Crystal, Symmetry, System, Functional, Remark, Cell volume per atom [Å^3/atom], experimental value
orthorhombic Mg8SeTe7, Pmm2, +4.5% [010] uniaxial strain, DFT-r2SCAN, -, 33, -
trigonal Hf2Zr2CN3, P3m1, pressure: 1.5 GPa, PET-OMat-S (machine-learned potential), -, 12, -
C26H26S2, P-1, at 3 GPa, r2SCAN+D3(BJ), -, 8, "C26H26S2 (P-1) at ambient pressure: volume = 9.44 Å³/atom (120 K, diffraction)"
Co7Ni5, Pmm2, +3% uniaxial strain along [001], MACE-MPA-0 (machine-learned potential), -, 11, -
MgGaSbS, R3m, -, DFT-r2SCAN, -, 26, -
orthorhombic Pb2CdS2Se, Imm2, -, DFT-r2SCAN, -, 26, -
Mn4SnC2As, P-6m2, -, vdW-DF2, not the ground state, 13, -
orthorhombic Ba4Cu, Fdd2, -, MACE-MPA-0 (machine-learned potential), -, 55, -
orthorhombic Cu6GaSb, Pmm2, pressure: 15 GPa, DFT-r2SCAN, -, 12, -
tetragonal RuCu8, I4/mmm, -, DFT-r2SCAN, -, 12, -
hexagonal PbSe, P63mc, -, r2SCAN+rVV10, -, 32, PbSe (Fm-3m): volume = 28.71 Å³/atom (diffraction)
tetragonal Zn2SiO4, I4/mmm, -, TM, -, 9, Zn2SiO4 (R-3): volume = 12.52 Å³/atom (diffraction)
rhombohedral In3Al4P4As3, R3m, pressure: 6 GPa, DFT-PBEsol, -, 22, -
monoclinic HfZrTi2S4Se4, C2/m, -, r2SCAN+D3(BJ), -, 22, -
monoclinic In4AlPAs4, Cm, (001) in-plane biaxial strain of -1%, DFT-PBEsol, -, 26, -
oxyvanite (V3O5), -, pressure: 5 GPa, DFT-r2SCAN, -, 10, V3O5 (C2/c) at ambient pressure: volume = 10.17 Å³/atom (diffraction)
Pd6AgAl2, Fmmm, -, DFT-HSE06, -, 15, -
hexagonal SrAgAs, P-6m2, -, TM, -, 25, SrAgAs (P63/mmc): volume = 24.55 Å³/atom (diffraction)
triclinic C38H40Cl6N6O2S2, P-1, -, rVV10, -, 11, "volume = 11.05 Å³/atom (173 K, diffraction)"
BaSrZr2O6, Imm2, -1% uniaxial strain along [100], DFT-PBEsol, -, 14, -
BeHg2SSe2, P3m1, -, DFT-r2SCAN, -, 20, -
tetragonal CsAgC2, P42/mmc, -, DFT (LDA), -, 27, -
tetragonal NiBi2O6, P42/mnm, spin-restricted, DFT-PBEsol, -, 13, -
VPt2Ge, I4/mmm, -, DFT-PBEsol, not the ground state, 14, -
triclinic C3H5N9, P-1, (001) in-plane biaxial strain of -1%, r2SCAN+D3(BJ), -, 9, "unstrained C3H5N9 (P-1): volume = 9.92 Å³/atom (150 K, diffraction)"
tetragonal NiCu3Al, I4mm, pressure: 7.5 GPa, DFT-PBEsol, -, 11, -
cubic Rh4Ni3PtGe4, P-43m, pressure: 6 GPa, PET-OMAD-S (machine-learned potential), -, 14, -
CoNi3Fe4, R3m, -, DFT-r2SCAN, -, 11, -
C5H5NO, P41212, at 6 GPa, r2SCAN+D3(BJ), -, 7, "C5H5NO (P41212) at ambient pressure: volume = 9.12 Å³/atom (295 K, diffraction)"
Hg4STe3, P-43m, +0.75% biaxial strain in the (001) plane, Stillinger-Weber (force field), -, 32, -
CaZn2As2, P4/nmm, -, vdW-DF3-opt2, -, 20, CaZn2As2 (P-3m1): volume = 21.03 Å³/atom (diffraction)
SnGe4Si7, P3m1, -1.5% biaxial strain in the (0001) plane, DFT-r2SCAN, -, 21, -